First-principles data

AlScCu$_2$O$_4$ in P-3m1, on the lattice of Cu2GaAlO4
functional: GW (G0W0@PBE)
calculated bandgap: 3.06 eV

Mn$_4$Si$_3$Sb$_5$ in P-4m2
functional: PBE
total magnetic moment per atom: 0.74 Bohr magnetons per atom

ordered Mg$_{0.5}$Zn$_{0.5}$O in R3m, +2.4% biaxial strain in the (0001) plane, other dimensions held
functional: r2SCAN
nearest-neighbor distance averaged over all atoms: 1.993 Å
shortest bond length from Zn to its first coordination sphere: 1.989 Å
largest Zn–ligand distance in the first coordination shell: 2.016 Å

GaInCu$_2$O$_4$ in Pmma, +3% uniaxial strain along [001]
functional: PBE
largest Cu–ligand distance in the first coordination shell: 1.864 Å
strain averaged over the two transverse directions: -0.726 %

CuLi$_2$Sb in F-43m
functional: GW (G0W0@PBE)
calculated smallest valence-to-conduction band gap at the same k-point: 1.328 eV

Nb3TaO8 in C222, at 16 GPa
functional: r2SCAN
V/N: 11.0 Å³/atom

V$_4$SrCs$_2$O$_{12}$ in P4/mmm, +3% uniaxial strain along [001], other dimensions held
functional: AM05
hole effective mass m$_h$* harmonically averaged over directions: 3.111 m_0

Pb3HgO4 in P4/mmm
functional: r²SCAN+rVV10
lowest optical-branch frequency at the BZ center (negative for an imaginary mode): -225.1 cm^-1

GaB5N4P2 in P3m1
functional: r²SCAN+D3(BJ)
calculated bandgap: 0.00 eV

AlGaCO in P3m1, at 5 GPa
functional: RPBE
V/N: 12.2 Å³/atom

PdTa$_2$Se$_6$, freestanding sheet, +0.8% uniaxial strain in its plane, at right angles to a shortest lattice vector
functional: PBEsol
calculated bandgap: 0.00 eV

Co$_2$PdF$_6$ in Cmce
functional: r2SCAN
total magnetic moment per atom: 0.00 Bohr magnetons per atom

CdZnPbO4 in Pmma
functional: PBE
lowest optical-branch frequency at the BZ center (negative for an imaginary mode): 47.90 cm^-1

CuKO in I4/mmm, on the lattice of RbCuO
functional: r2SCAN
remark: doubtful
hole effective mass m$_h$* harmonically averaged over directions: 5.348 m_0

Al3PAs2 in P3m1
functional: r²SCAN+D3(BJ)
hole effective mass m$_h$* harmonically averaged over directions: 0.303 m_0
shear modulus (VRH average): 47.11 GPa
E$_{Hill}$: 118.9 GPa
elastic tensor component C$_{11}$: 155.2 GPa
elastic tensor component C$_{12}$: 52.05 GPa

FeNaO$_2$ in C2/m, -2% uniaxial strain along [001]
functional: PBEsol
total magnetic moment per atom: 0.00 Bohr magnetons per atom
measured: unstrained FeNaO2 (R-3m): saturation moment per atom 1.25 μB (in a saturating field, pulsed-field magnetization to 25 T)

Co in I-43m
functional: MEAM (force field)
V/N: 11.2 Å³/atom
measured: Co (Fm-3m): volume 11.13 Å³/atom (diffraction)

Mo$_2$WNbTa$_2$ in Cmm2, -0.5% biaxial strain in the (100) plane
functional: r2SCAN
density of states within about 0.2 eV of the Fermi energy: 0.678 states/eV per atom
E$_{strain}$: 1.090 meV atom⁻¹
average in-plane stress (tensile positive): -2.008 GPa

InScY$_2$N$_4$ in R-3m
functional: r2SCAN
hole effective mass m$_h$* harmonically averaged over directions: 0.584 m_0

alpha′-InAg$_3$
functional: revTPSS
density of states within about 0.2 eV of the Fermi energy: 0.286 states/eV per atom
average electron speed at the Fermi level: 12.55 10⁵ m/s

Al$_2$In$_2$PSb$_3$ in Pmm2
functional: PBE
E$_f$: -0.17 eV atom⁻¹

AlLuO$_3$ in P6$_3$/mmc
functional: SCAN
hole effective mass m$_h$* harmonically averaged over directions: 1.195 m_0

Ni$_6$GeSi$_5$ in Pmm2, -3.6% biaxial strain in the (001) plane
functional: PBEsol
calculated bandgap: 0.00 eV

BiPbAg$_2$I in P3m1
functional: rev-vdW-DF2
elastic tensor component C$_{44}$: 3.29 GPa
Poisson's ratio (Voigt–Reuss–Hill average): 0.419

PbPtSi in F-43m
functional: PBEsol
density of states within about 0.2 eV of the Fermi energy: 0.414 states/eV per atom
average electron speed at the Fermi level: 8.089 10⁵ m/s

Pb$_2$Cs$_2$Cl$_5$Br in Cmmm
functional: PBEsol
largest Cl–ligand distance in the first coordination shell: 2.835 Å

ordered Sn$_{0.25}$Si$_{0.75}$O$_2$ in Cmmm
functional: PBE
remark: doubtful: it includes the strain energy of another functional's geometry
E$_f$: -2.20 eV atom⁻¹

Ca2SbVO6 in P21/c
functional: CHGNet 0.3.0 (machine-learned potential)
shear modulus (VRH average): 55.62 GPa
E$_{Hill}$: 146.1 GPa
Poisson's ratio (Voigt–Reuss–Hill average): 0.313
longitudinal sound velocity v$_l$ (polycrystalline): 6.569 km s⁻¹
polycrystalline shear wave velocity: 3.424 km s⁻¹
elastic-constant Debye temperature T$_D$: 495.4 K

AgInAsCl in I212121, +1% biaxial strain in the (001) plane
functional: PBE
E$_{strain}$: 0.701 meV atom⁻¹
average in-plane stress (tensile positive): 0.430 GPa

GaS, freestanding sheet
functional: PBEsol
ionisation energy: 6.31 eV

YNbO4 in P2/c, started as P2/c
functional: PBE
remark: doubtful: it includes the strain energy of another functional's geometry
E$_f$: -3.16 eV atom⁻¹

CeLaBr$_6$ in P-6, +3% uniaxial strain along [0001], other dimensions held
functional: PBE
total magnetic moment per atom: 0.12 Bohr magnetons per atom